AgTlGeCl6 (P312)
functional: HSE
volume: 30.2 Å³/atom

Nb2ZnC (P63/mmc), -1% biaxial strain in the (10-10) plane
functional: r²SCAN
volume: 14.3 Å³/atom

ordered Mg0.5Cd0.5Se (#115), -1.5% equibiaxial strain in (100)
functional: LDA
volume: 26.0 Å³/atom

ordered Cs0.5Rb0.5AuO2 (#38), under 1 GPa
functional: SevenNet-0 (machine-learned potential)
volume: 23.3 Å³/atom

NdIr2 (Fd-3m)
functional: MACE-MPA-0 (machine-learned potential)
volume: 19.0 Å³/atom
measured: volume 18.33 Å³/atom (diffraction)

CdSe3Zn2 (#156), under 1.5 GPa
functional: GGA-PBEsol
volume: 23.6 Å³/atom

CrTa7 (#65)
functional: r²SCAN
volume: 17.3 Å³/atom

HfTaGa (P4/nmm)
functional: GGA-PBEsol
volume: 18.2 Å³/atom

BaSb2Te4 (#166)
functional: r2SCAN+rVV10
volume: 35.5 Å³/atom

Sr2MgZn (P4/mmm)
functional: SCAN
volume: 32.4 Å³/atom

antiperovskite Co3InN
functional: GGA-PBEsol
volume: 10.9 Å³/atom

Sn2Si3Ge3 (Cm)
functional: LDA
volume: 23.4 Å³/atom

ordered Zr0.5Ti0.5Te2 (#10), uniaxial strain ∥ [001]: -3%
functional: r2SCAN+rVV10
volume: 28.5 Å³/atom

GeS3Se7Zr4 (#156)
functional: r2SCAN+D3(BJ)
volume: 24.1 Å³/atom

Fr2TiCl6 (Fm-3m)
functional: r²SCAN
volume: 32.3 Å³/atom

ordered YAgZn0.5Hg0.5Ga2 (#21)
functional: HISS
volume: 19.6 Å³/atom

velikite (Cu2HgS4Sn)
functional: HSE
volume: 21.6 Å³/atom

ordered Hg0.5Mg0.5C2N2S2 (#82)
functional: vdW-DF3-opt1
remark: doubtful: it relaxed to a cell whose proportions differ from the given one's by over 8%
volume: 18.3 Å³/atom

GeLaRh (#129)
functional: vdW-DF3-opt1
volume: 21.3 Å³/atom

chalcopyrite BCuS2
functional: SevenNet-0+D3(BJ) (machine-learned potential)
volume: 13.7 Å³/atom

ordered Ga0.5Al0.5BP2 (#38)
functional: vdW-DF2
volume: 16.7 Å³/atom

Mg4Te3O (P-43m)
functional: r2SCAN0
volume: 25.9 Å³/atom

Al2CuTi (#123)
functional: PET-OMat-S (machine-learned potential)
volume: 14.7 Å³/atom

Al4AsGa2P5 (#156)
functional: r²SCAN
volume: 20.8 Å³/atom

Bi3CaSr (#15)
functional: GGA-PBEsol
volume: 32.9 Å³/atom

Mg3Mn3Se4Te2 (#156)
functional: r2SCAN+rVV10
remark: not the ground state
volume: 27.8 Å³/atom

Ca2MgRh2 (#71)
functional: HSE
volume: 21.3 Å³/atom

Au7Pd2 (#162)
functional: PET-OMat-S (machine-learned potential)
volume: 17.3 Å³/atom

ordered PtGe0.5Si0.5 (#31)
functional: MS0
volume: 15.3 Å³/atom

SrZnWO5 (C2/c)
functional: r²SCAN
volume: 13.6 Å³/atom

scheelite LuNbO4 (#88)
functional: r²SCAN
volume: 11.9 Å³/atom

Ge3NiPd2Ti3 (#38), uniaxial strain ∥ [100]: +4.5%
functional: MACE-MPA-0 (machine-learned potential)
volume: 15.3 Å³/atom